Simulation summary

According to optPBE-vdW, ThLiNS (space group R-3m, #166) has an elastic Debye temperature of 342.8 K. At the DFT (PBEsol) level, Pb7Si (space group R3m) shows a bulk modulus of 33 GPa. According to DFT (PBEsol), B<sub>3</sub>PAsSb (space group Imm2, #44) has a volume of 14.2 Å³/atom. At the r2SCAN meta-GGA level, the lanthanum scandium tin nitride La<sub>2</sub>ScSnN (space group P4/mmm, #123) shows a formation energy of -1.13 eV/atom. At the CHGNet 0.3.0 (machine-learned potential) level, ordered In<sub>0.5</sub>Ga<sub>0.5</sub>P<sub>0.5</sub>Sb<sub>0.5</sub> (space group Pmm2, #25) (+1.5% uniaxial strain along [100]) (remark: doubtful: it relaxed to a cell whose proportions differ from the given one's by over 8%) shows a volume of 27.5 Å³/atom. At the DFT (PBEsol) level, In2B2As3Sb (space group Cm) shows a volume of 20.9 Å³/atom. According to HSE06 hybrid DFT, Mg<sub>4</sub>RbP<sub>2</sub>As (space group P4/mmm, #123) (+2.4% uniaxial strain along [100]) has a volume of 25.6 Å³/atom. At the HSE06 hybrid DFT level, Mg<sub>3</sub>Ba<sub>3</sub>Sb<sub>2</sub>AsH<sub>3</sub> (space group R3, #146) shows a formation energy of -0.89 eV/atom. According to DFT-LDA, AgInSe2 (space group R-3m) has a volume of 21.6 Å³/atom. In experiments on AgInSe2 (I-42d), the volume is 27.00 Å³/atom (diffraction). At the PET-MAD-S 1.6 (machine-learned potential) level, gallium(III) sulfide (Ga<sub>2</sub>S<sub>3</sub>) (space group R-3, #148) shows a volume of 18.7 Å³/atom. As measured, Ga2S3 (Cc) has a volume of 21.34 Å³/atom (294 K, diffraction). According to HSE06 hybrid DFT, La<sub>2</sub>Ge<sub>2</sub>Se (space group R-3m, #166) (+2.25% shear strain between [0001] and [11-20]) has a density of states within about 0.2 eV of the Fermi level of 0.260 states/eV per atom, an energy relative to the unstrained cell of 1.890 meV/atom and a shear stress of 1.044 GPa. According to DFT (PBEsol), the silver thallium bismuth oxide Ag<sub>3</sub>Tl<sub>2</sub>BiO<sub>6</sub> (space group C2/m, #12) has a volume of 16.8 Å³/atom.